First-principles data

Cr$_2$MoN$_6$W$_2$Zr (P312, No. 149) / GGA-PBEsol / volume per atom 9.7 Å³/atom
Ba3SrSi8 (P-3m1) / PET-MAD-S 1.6 (machine-learned potential) / volume per atom 25.0 Å³/atom
CoHf$_6$In$_2$ (P$\bar{6}$2m, No. 189) / r2SCAN meta-GGA (remark: doubtful) / volume per atom 20.6 Å³/atom
neptunium monoantimonide (NpSb) (Fm$\bar{3}$m, No. 225) / SevenNet-0 (machine-learned potential) / volume per atom 30.1 Å³/atom; vs experiment: volume 30.58 Å³/atom (diffraction)